## Pb2CdZnSe4 in Pm
DFT-PBEsol results
hole effective mass mh* harmonically averaged over directions: 0.549 m0

## C5FeO5 in C2/c, #15, under 1.5 GPa pressure
r2SCAN+D3(BJ) results
longest C–X distance (X = first-shell neighbor): 1.145 angstrom
ΔV/V0: -9.606 %

## IrTa2W2 in I4/mmm, #139
vdW-DF3-opt2 results
volume: 16.3 Å3/atom

## Hg2S3TeZn2 in R3m, #160
DFT-PBEsol results
volume: 24.2 Å3/atom

## Ni2GeSi in Pmc21, +0.8% uniaxial strain along [100]
optB88-vdW results
calculated bandgap energy: 0.00 eV

## Mo3Nb in Immm, #71
MACE-MPA-0 (machine-learned potential) results
softest optical mode frequency at q = 0 (negative if unstable): 166.5 cm⁻¹

## BiSb3Y4 in Cmmm, #65, under 2 GPa pressure
PET-OMat-S (machine-learned potential) results
volume: 29.4 Å3/atom

## Cu2GeTe3 in Cc, #9
DFT-HSE06 results
remark: doubtful: it includes the strain energy of another functional's geometry
formation energy per atom: -0.19 eV/atom
expt.: Cu2GeTe3 (phase not stated): formation enthalpy -0.159 eV/atom (298 K, EMF)

## Ni2PdPt2Ru in P4/mmm, #123, (001)-plane biaxial strain: +1%
SCAN+rVV10 results
calculated bandgap energy: 0.00 eV

## MgRbSb in P4/nmm, #129
DFT-PBEsol results
softest optical mode frequency at q = 0 (negative if unstable): 62.31 cm⁻¹

## AgAl2IS3 in Cm, #8
PET-OMat-S (machine-learned potential) results
K0: 36 GPa

## Chevrel-phase Mo3S4
DFT-r2SCAN results
length of lattice vector a: 9.242 angstrom
lattice constant c: 10.96 angstrom
volumetric mass density: 5.115 g/cm³
average distance from each atom to its closest neighbor: 2.421 angstrom
minimum distance from S to its nearest neighbors: 2.416 angstrom
longest S–X distance (X = first-shell neighbor): 2.451 angstrom
expt.: a = 9.2, c = 10.88 Å (α), density 5.2 g/cm³ (X-ray density from lattice parameters)

## As2Mo in C2/m, #12
DFT-r2SCAN results
minimum distance from As to its nearest neighbors: 2.439 angstrom
longest As–X distance (X = first-shell neighbor): 2.948 angstrom

## Ag4MgPd4 in I4/mmm, #139
PET-OMat-S (machine-learned potential) results
GH: 41.79 GPa
Hill Young's modulus EH: 111.7 GPa
c11: 191.3 GPa
c12: 61.78 GPa
c13: 91.65 GPa
c33: 148.7 GPa

## AuCuI6Rb2 in I4/mmm, #139
DFT-HSE06 results
volumetric mass density: 4.744 g/cm³
average distance from each atom to its closest neighbor: 2.900 angstrom
length of lattice vector a: 8.291 angstrom
lattice constant c: 12.15 angstrom
average distance from the Rb site to its 12 nearest neighbors: 4.215 angstrom

## LaN2Zr in P4/mmm, #123
PET-OMat-S (machine-learned potential) results
volume: 15.2 Å3/atom

## Mg3MoN4 in Pmn21, #31, +1.5% equibiaxial strain in (010), other strain components zero
DFT-HSE06 results
calculated bandgap energy: 4.25 eV

## Al4As4SZn in R3m, #160
DFT-HSE06 results
volume: 22.3 Å3/atom

## Mg4Se7TeZn4 in P3m1, #156
MS-PBEl results
electron effective mass m*: 0.17 m0

## GeTiZr in P-62m, #189, under 5 GPa pressure
DFT-r2SCAN results
volume: 18.0 Å3/atom

## NbPd2 in Immm, #71, under 6 GPa pressure
r2SCAN-L results
electronic DOS in a window of about ±0.2 eV centered on the Fermi energy: 0.603 states/eV per atom
average vF: 5.599 10⁵ m/s

## Sc5Sn4 in C2/m
PET-MAD-S 1.6 (machine-learned potential) results
formation energy per atom: -0.64 eV/atom

## CuNi2Sn in P4/mmm, #123
DFT-r2SCAN results
electronic DOS in a window of about ±0.2 eV centered on the Fermi energy: 0.492 states/eV per atom
average vF: 5.219 10⁵ m/s

## L12 TiCo3 in Pm-3m
EAM (force field) results
volume: 12.6 Å3/atom
expt.: volume 11.80 Å³/atom (diffraction)

## CrGeO3 in Pmma, spins ferromagnetic
rVV10 results
volume: 12.4 Å3/atom

## CuGd2Zn2 in C2/m, #12
DFT-PBEsol results
remark: without LO-TO splitting
highest phonon wavenumber at q = 0 (without LO–TO splitting): 203 cm⁻¹

## C30H18 in C2/c, #15, under 8 GPa pressure
HSE06+D3 results
calculated bandgap energy: 1.30 eV

## AlCu2Mo in P4/mmm, #123
DFT-HSE06 results
formation energy per atom: 0.03 eV/atom

## NaYSn2O6 in P4/mmm
SevenNet-l3i5+D3(BJ) (machine-learned potential) results
c44: 59.41 GPa
Poisson's ratio νH in the Hill approximation: 0.290
polycrystalline longitudinal sound velocity: 6.808 km/s
transverse wave speed cT in a polycrystalline solid: 3.700 km/s
Debye temperature ΘD from the average sound velocity: 522.5 K

## MoTi5ZrN7 in R3m
SevenNet-l3i5 (machine-learned potential) results
GH: 95.62 GPa
Hill Young's modulus EH: 257.7 GPa
c11: 404.9 GPa
c12: 198.7 GPa
c13: 231.0 GPa
c33: 404.7 GPa

## α-NbPd3, under 4 GPa pressure
DFT-r2SCAN results
length of lattice vector a: 3.882 angstrom
lattice constant c: 7.981 angstrom
volumetric mass density: 11.38 g/cm³
average distance from each atom to its closest neighbor: 2.745 angstrom
minimum distance from Pd to its nearest neighbors: 2.745 angstrom
longest Pd–X distance (X = first-shell neighbor): 2.784 angstrom
expt.: NbPd3 (I4/mmm) at ambient pressure: a = 3.87, c = 7.96 Å (diffraction)

## MnFe3Pd3Ni in Pmm2, +2.4% biaxial strain in the (001) plane
mBEEF results
spin polarisation near the Fermi level: -57.90 %
maximum site-projected spin moment: 3.985 Bohr magnetons